Calculated properties

Formula & Space group & Theory & Result & expt. \\
\hline
Cs2NbF6 & Cmcm & hybrid DFT (HSE06) & largest absolute integrated magnetization in any Nb atomic sphere 0.46 Bohr magnetons & - \\
Mn3RbO6 & C2/m & hybrid DFT (HSE06) & largest absolute integrated magnetization in any Mn atomic sphere 3.36 Bohr magnetons & - \\
VCsSbI6 & P312 & hybrid DFT (HSE06) & largest absolute integrated magnetization in any V atomic sphere 2.69 Bohr magnetons & - \\
CsCeZn2Br8 & R-3 & hybrid DFT (HSE06) & largest absolute integrated magnetization in any Ce atomic sphere 0.99 Bohr magnetons & - \\
WNiCa2O6 & P21/c & hybrid DFT (HSE06) & largest absolute integrated magnetization in any Ni atomic sphere 1.72 Bohr magnetons & ordered moment = 1.94 μB (for Ni, 10 K, neutron powder diffraction) \\
IrH2F6 & P21/c & hybrid DFT (HSE06) & largest absolute integrated magnetization in any Ir atomic sphere 0.49 Bohr magnetons; largest absolute integrated magnetization in any F atomic sphere 0.11 Bohr magnetons & - \\
CuLi4O3 & Cc & hybrid DFT (HSE06) & largest absolute integrated magnetization in any Cu atomic sphere 0.65 Bohr magnetons; largest absolute integrated magnetization in any O atomic sphere 0.13 Bohr magnetons & - \\
CaFeO2Cl & C2/m & hybrid DFT (HSE06) & largest absolute integrated magnetization in any Fe atomic sphere 3.86 Bohr magnetons; largest absolute integrated magnetization in any O atomic sphere 0.11 Bohr magnetons & - \\
Co6SrO11 & P63/mmc & hybrid DFT (HSE06) & largest absolute integrated magnetization in any Co atomic sphere 2.39 Bohr magnetons & - \\
Tl3Zn2VF9 & P-3m1 & hybrid DFT (HSE06) & largest absolute integrated magnetization in any V atomic sphere 2.30 Bohr magnetons & - \\
VP4O12 & C2/c & hybrid DFT (HSE06) & largest absolute integrated magnetization in any V atomic sphere 0.80 Bohr magnetons & - \\
CaFe2O7B2 & R32 & hybrid DFT (HSE06) & largest absolute integrated magnetization in any Fe atomic sphere 3.72 Bohr magnetons & - \\
Ce3BiO4 & P4/mmm & hybrid DFT (HSE06) & largest absolute integrated magnetization in any Ce atomic sphere 0.82 Bohr magnetons & - \\
VPb2CsBr8 & P-1 & hybrid DFT (HSE06) & largest absolute integrated magnetization in any V atomic sphere 1.83 Bohr magnetons & - \\
RbK2TiCl6 & P1 & hybrid DFT (HSE06) & largest absolute integrated magnetization in any Ti atomic sphere 0.83 Bohr magnetons & - \\
AuNiRb2Br6 & I4/mmm & hybrid DFT (HSE06) & largest absolute integrated magnetization in any Ni atomic sphere 1.52 Bohr magnetons; largest absolute integrated magnetization in any Au atomic sphere 0.30 Bohr magnetons & - \\